Q: What does HSE give for the point defect Ga<sub>P</sub><sup>0</sup> (site 1 of 4) in Al<sub>2</sub>Ga<sub>5</sub>P<sub>4</sub>Sb<sub>3</sub> (space group #8) (42-atom cell) (remark: doubtful: the moment doesn't fit the electron count, so bands are partly filled on this k-mesh)?
A: The computed gap between the highest occupied and lowest unoccupied levels is 0.000 eV, the total spin magnetic moment of the cell is 1 μ_B and the maximum site-projected spin moment is 0.190 μ_B.

As measured, V2Zn3O8 (Cmce) has a band gap of 2.96 eV (powder, UV-vis absorption edge with integrating sphere).
Q: What does optB86b-vdW give for α-V<sub>2</sub>Zn<sub>3</sub>O<sub>8</sub>?
A: The computed width of the largest electronic gap close to E<sub>F</sub> is 2.864 eV and the computed gap between the highest occupied and lowest unoccupied levels is 2.864 eV.